Within DFT-r2SCAN, ScCuO (#146) is found to have a volume of 13 Å³ per atom.
AuCuSeO4 (#74) was studied in r2SCAN+rVV10, where its volume equals 12 Å³ per atom.
BaSiBi2 (#123) was studied in DFT-r2SCAN, where its volume equals 34 Å³ per atom.
Within DFT-r2SCAN, Sc7Ta2Al7 (Fmm2) is found to have a volume of 19 Å³ per atom.
Within DFT-r2SCAN, SnCuRu2 (#143) is found to have a volume of 15 Å³ per atom.
Ba5CAs2 (#5) was studied in DFT-r2SCAN, where its volume equals 40 Å³ per atom.
TiInO3 (#14) was studied in r2SCAN+U, where its volume equals 14 Å³ per atom.
ScPO4 (#88) was studied in DFT-r2SCAN, where its volume equals 10 Å³ per atom. Measurements on ScPO4 (I41/amd) find a volume of 10.50 Å³/atom (diffraction).